{"formula": "trigonal HfZrTiN₃", "sg": "P3m1, No. 156", "xc": "DFT-LDA", "D(E) averaged from about 0.4 eV below to about 0.4 eV above EF [states/eV per atom]": 0.337}
{"formula": "orthorhombic Al₃NPAs", "sg": "Imm2, No. 44", "case": "neutral arsenic self-interstitial (Asᵢ), 30-atom cell", "xc": "r2SCAN meta-GGA", "net spin magnetic moment per cell [μB]": 1, "largest atomic spin magnetic moment [μB]": 0.277}
{"formula": "Ge2CO2", "sg": "I-4m2", "case": "sheet, 2 layers", "xc": "HSE06@PBE", "theoretical direct band gap [eV]": 2.905}
{"formula": "monoclinic GeSi₂O₆", "sg": "C2, No. 5", "case": "neutral missing germanium atom (VGe), 36-atom cell, from the pure elements", "xc": "r2SCAN meta-GGA", "remark": "doubtful: it includes the strain energy of another functional's geometry", "formation energy E_f [eV]": 12.69}
{"formula": "tetragonal Fe₂SSe", "sg": "P4mm, No. 99", "case": "2D slab, 2 layers", "xc": "rev-vdW-DF2", "remark": "doubtful", "average nearest-neighbour interatomic distance [Å]": 2.193, "height difference Δz between the highest and lowest atoms [Å]": 7.848, "average layer-to-layer distance [Å]": 5.235}
{"formula": "tetragonal In₃P₂As", "sg": "I4̄m2, No. 119", "xc": "DFT (PBEsol)", "a-axis length [Å]": 4.202, "lattice constant c [Å]": 17.78, "D_calc [g/cm^3]": 5.091, "average nearest-neighbour interatomic distance [Å]": 2.562, "separation of the closest pair of atoms [Å]": 2.552}
{"formula": "rhombohedral InVC₂", "sg": "R3m, No. 160", "xc": "DFT (PBEsol)", "heat of formation [eV/atom]": 0.67}
{"formula": "hexagonal WMoS₄", "sg": "P6̄m2, No. 187", "case": "substitutional vanadium impurity at the tungsten site, 1 in 4", "xc": "r²SCAN+rVV10", "remark": "doubtful: it includes the strain energy of another functional's geometry", "substitutional energy [eV]": -0.26}
{"formula": "trigonal HfTi₂N₃", "sg": "P3̄m1, No. 164", "case": "(101̄0) surface plane, 7.9 Å film", "xc": "vdW-DF", "E_vac − EF [eV]": 3.81}
{"formula": "4H-SnS₂", "sg": "P6₃mc, No. 186", "xc": "PET-OMAD-S+D3(BJ) (machine-learned potential)", "volume [A^3/atom]": 21.1}
{"formula": "Ga₄Te₂SeS", "case": "2D slab", "xc": "HSE06 hybrid DFT", "theoretical band-gap energy [eV]": 2.15}
{"formula": "monoclinic TaTiGeSi₃", "sg": "C2, No. 5", "xc": "r2SCAN meta-GGA", "volume [A^3/atom]": 14.6}
{"formula": "orthorhombic Hf₂ZrTiO₈", "sg": "Cmmm, No. 65", "case": "neutral titanium on the hafnium site (TiHf), 24-atom cell", "xc": "B3LYP", "theoretical maximum bandgap in the neighbourhood of the Fermi energy [eV]": 4.233, "theoretical HOMO-LUMO gap [eV]": 4.233}
{"formula": "Li4RhH4", "sg": "I4/m", "case": "neutral H vacancy, 36-atom cell", "xc": "AM05", "D(E) averaged from about 0.4 eV below to about 0.4 eV above EF [states/eV per atom]": 0.140}
{"formula": "Pd6Si2Ge", "sg": "P-6", "xc": "DFT (PBE)", "D(E) averaged from about 0.4 eV below to about 0.4 eV above EF [states/eV per atom]": 0.222}
{"formula": "Ti2SiGe", "sg": "P2/m", "case": "neutral Ge-on-Ti antisite, under +1.5% of biaxial strain in the (001) plane (on the ordered crystal's own axes), 24-atom cell", "xc": "DFT (PBEsol)", "D(E) averaged from about 0.4 eV below to about 0.4 eV above EF [states/eV per atom]": 0.612}
{"formula": "SnSiO4", "sg": "I41md", "xc": "MACE-MPA-0+D3(BJ) (machine-learned potential)", "θD from elastic constants [K]": 608.9}
{"formula": "orthorhombic TiGeSi", "sg": "F222, No. 22", "case": "substitutional arsenic impurity at the silicon site (AsSi), 1 in 12", "xc": "DFT-LDA", "D(E) averaged from about 0.4 eV below to about 0.4 eV above EF [states/eV per atom]": 0.357}
{"formula": "monoclinic In₃Al₃SbP₅", "sg": "Cm, No. 8", "xc": "PET-OMat-S+D3(BJ) (machine-learned potential)", "volume [A^3/atom]": 24.1}
{"formula": "Li2ZrRh4Bi", "sg": "R-3m", "case": "Ag substituting for Rh (14-fold site), 6.25% Ag", "xc": "DFT (PBE)", "D(E) averaged from about 0.4 eV below to about 0.4 eV above EF [states/eV per atom]": 0.380}
{"formula": "tetragonal ZrO₂", "case": "(100) surface plane, 5.4 Å film", "measured": "ZrO2 (phase not stated): electron affinity = 2.4 eV", "xc": "HSE06@PBE", "CBM depth below vacuum [eV]": 1.45}
{"formula": "RbLaS2", "sg": "R-3m", "case": "neutral Rb vacancy, 28-atom cell", "measured": "RbLaS2 (R-3m): optical gap = 3.84 eV (at room temperature, from photoluminescence excitation spectra, on an Eu-doped single crystal)", "xc": "PBE0", "theoretical maximum bandgap in the neighbourhood of the Fermi energy [eV]": 3.498, "net spin magnetic moment per cell [μB]": 1, "largest atomic spin magnetic moment [μB]": 0.087}
{"formula": "orthorhombic YCo₂B₂", "sg": "Fmmm, No. 69", "xc": "r2SCAN meta-GGA", "D(E) averaged from about 0.4 eV below to about 0.4 eV above EF [states/eV per atom]": 0.340}
{"formula": "orthorhombic Co₂P", "sg": "Pnma, No. 62", "case": "(010) surface plane, 6.9 Å film", "xc": "DFT (PBEsol)", "D(E) averaged from about 0.2 eV below to about 0.2 eV above EF [states/eV per atom]": 1.206}
{"formula": "cubic Cd₄Te₃Se", "sg": "P4̄3m, No. 215", "xc": "DFT (PBE)", "highest phonon frequency at q = 0 for the cell used in the calculation [cm⁻¹]": 152.9, "ΔH_mix relative to CdTe (F4̄3m) and CdSe (F4̄3m) [meV/atom]": 9.633}
{"formula": "wulfenite (PbMoO₄)", "sg": "I4₁/a, No. 88", "xc": "DFT (PBEsol)", "highest phonon frequency at q = 0 for the cell used in the calculation [cm⁻¹]": 860.1}
{"formula": "MgI2", "case": "Cl substituting for I in a sheet, 1 in 24", "xc": "DFT (PBE)", "E_vac − E_VBM [eV]": 6.46}
{"formula": "cubic Pd", "sg": "Fm3̄m, No. 225", "case": "(111) surface plane, 11.4 Å film", "measured": "Pd (fcc, Fm-3m): mean surface energy = 2.1 J/m²", "xc": "DFT (PBEsol)", "remark": "doubtful: it includes the strain energy of another functional's geometry", "specific surface energy [J/m²]": 1.68}
{"formula": "orthorhombic Mg₃ZnF₈", "sg": "Immm, No. 71", "case": "neutral missing fluorine atom (VF) (site 1 of 3), 36-atom cell, from the pure elements", "xc": "PBE+D3", "remark": "doubtful: it includes the strain energy of another functional's geometry", "formation energy E_f [eV]": 7.07}
{"formula": "monoclinic BiSbS₃", "sg": "Cm, No. 8", "case": "neutral missing antimony atom (VSb) (5-fold site), 30-atom cell", "xc": "PBE+D3(BJ)", "remark": "doubtful: the moment doesn't fit the electron count, so bands are partly filled on this k-mesh", "net spin magnetic moment per cell [μB]": 0.622, "largest atomic spin magnetic moment [μB]": 0.054}
{"formula": "alpha-quartz SiO₂", "sg": "P3₁21, No. 152", "measured": "band gap = 9.0 eV (quartz, approximate)", "xc": "B3LYP", "theoretical maximum bandgap in the neighbourhood of the Fermi energy [eV]": 7.778, "theoretical HOMO-LUMO gap [eV]": 7.778}
{"formula": "CdZnSeTe", "sg": "R3m", "case": "(11-20) surface, 4.3 Å film", "xc": "optB88-vdW", "specific surface energy [J/m²]": 0.34}